First-principles data

Formula & Space group & Case & Method & Remark & Result & measured \\
\hline
B4NPAs2 & R3m & - & PET-MAD-S 1.6 (machine-learned potential) & - & arithmetic mean of the Voigt and Reuss shear moduli 84.66 GPa; Young's modulus (Voigt–Reuss–Hill average) 217.8 GPa; C$_{11}$ 259.0 GPa; C$_{12}$ 177.1 GPa; C$_{13}$ 52.07 GPa; C$_{33}$ 451.8 GPa & - \\
matlockite-type BaFCl & P4/nmm, No. 129 & - & GGA-PBEsol & - & V/N 22.8 Å3/atom & volume = 23.56 Å³/atom (diffraction) \\
tetragonal MnFePt$_{3}$Ni$_{3}$ & P$\bar{4}$m2, No. 115 & +1.5% biaxial strain parallel to (001) & MACE-MPA-0 (machine-learned potential) & - & strain energy 5.045 meV per atom; mean biaxial stress (tension positive) 3.924 GPa & - \\
orthorhombic V$_{2}$TaMoO$_{8}$ & Cmmm, No. 65 & uniaxially strained by -0.75% along [100] & GGA-PBE & - & largest Mo–ligand distance in the first coordination shell 2.029 Å; mean transverse normal strain 0.197 % & - \\
hexagonal BaSi$_{2}$ (barium disilicide) & P6/mmm, No. 191 & - & GGA-PBE & - & V/N 25.6 Å3/atom & volume = 26.87 Å³/atom (diffraction) \\
monoclinic SnCSi$_{2}$O$_{8}$ & C2, No. 5 & -0.75% biaxial strain parallel to (001) & MACE-MPA-0 (machine-learned potential) & - & V/N 12.5 Å3/atom & - \\
ZrI$_{2}$ (zirconium diiodide) & - & nanosheet & PET-MAD-S 1.6 (machine-learned potential) & - & ΔH$_{f}$ -1.18 eV atom⁻¹ & - \\
CaAgCoAs2 & I-4m2 & - & MACE-MPA-0 (machine-learned potential) & - & ΔH$_{f}$ -0.33 eV atom⁻¹ & - \\
trigonal ordered Sc$_{0.5}$Al$_{0.5}$N & P3m1, No. 156 & at p = 5 GPa & GGA-PBEsol & - & hole effective mass (harmonic mean over directions) 2.112 mₑ & - \\
beta-lead dioxide & P4$_{2}$/mnm, No. 136 & - & GGA-PBE & - & lowest optical-branch frequency at the BZ center (negative for an imaginary mode) 42.76 cm⁻¹ & - \\
PdAuSn2 & P-3m1 & -1% uniaxial strain along [0001] & LDA & - & density of electronic states g(E) within roughly 0.2 eV on either side of the Fermi level 0.375 states/eV per atom; mean Fermi velocity ⟨v$_{F}$⟩ 9.078 10⁵ m/s & - \\
cubic CuSrH$_{3}$ & Pm$\bar{3}$m, No. 221 & in the unit cell of CuBaH$_{3}$ & GGA-PBE & - & density of electronic states g(E) within roughly 0.2 eV on either side of the Fermi level 0.060 states/eV per atom & - \\
orthorhombic Ba$_{2}$YTaF$_{12}$ & C222, No. 21 & uniaxially strained by -2% along [010] & AM05 & doubtful & hole effective mass (harmonic mean over directions) 6.341 mₑ & - \\
cubic YSi (yttrium monosilicide) & Pm$\bar{3}$m, No. 221 & - & SevenNet-0 (machine-learned potential) & - & V/N 22.4 Å3/atom & - \\
tetragonal ordered CaZr$_{0.5}$Ti$_{0.5}$O$_{3}$ & P4/mmm, No. 123 & in the unit cell of Pb$_{2}$ZrTiO$_{6}$ & GGA-PBEsol & - & arithmetic mean of the Voigt and Reuss shear moduli 87.19 GPa; Young's modulus (Voigt–Reuss–Hill average) 218.1 GPa; C$_{11}$ 259.7 GPa; C$_{12}$ 111.0 GPa; C$_{13}$ 70.88 GPa & - \\
diamond-cubic germanium & Fd$\bar{3}$m, No. 227 & - & GFN1-xTB (tight binding) & - & empirical Vickers hardness estimate 4.986 GPa; longitudinal sound speed in the polycrystalline material 4.789 km/s; transverse acoustic velocity v$_{T}$ in polycrystalline form 2.584 km/s; Debye temperature Θ$_{D}$ from the average sound velocity 296.1 K & Knoop hardness = 7.65 GPa, longitudinal speed of sound = 5.41 km/s, transverse speed of sound = 3.2 km/s (cubic), Debye temperature = 375 K (0 K, from elastic constants) \\
rhombohedral Li$_{2}$FeCo$_{3}$O$_{8}$ & R3m, No. 160 & - & PBE+U & - & net spin moment 0.36 μ_B/atom & - \\
delta-molybdenum mononitride & P6$_{3}$mc, No. 186 & (0001)-plane biaxial strain: +2%, cell clamped out of plane & GGA-PBE & doubtful & strain energy 16.73 meV per atom & - \\
MgHgIn4S8 & F-43m & +4.5% biaxial strain in the (110) plane, other dimensions held & r²SCAN & - & calculated minimum direct energy gap 0.930 eV & - \\
ZnCuS2 & P4/nmm & at 2 GPa & rev-vdW-DF2 & - & V/N 18.3 Å3/atom & - \\
orthorhombic TaNb$_{2}$C$_{3}$ & Immm, No. 71 & sheared by +3% between the [010] and [100] axes & GGA-PBE & - & density of electronic states g(E) within roughly 0.2 eV on either side of the Fermi level 0.338 states/eV per atom; strain energy 5.223 meV per atom; shear stress σ$_{s}$ 5.056 GPa & - \\
monoclinic TaNb$_{2}$VO$_{10}$ & Pm, No. 6 & uniaxially strained by +2% along [010] & HSEsol & - & calculated band-gap energy 2.80 eV & - \\
Cs2AgCrF6 & P-3m1 & - & PBE+U & - & largest on-site spin moment 2.910 Bohr magnetons & - \\
AlGaCdS4 & - & sheet & GGA-PBE & - & density of electronic states g(E) within roughly 0.2 eV on either side of the Fermi level 0.254 states/eV per atom & - \\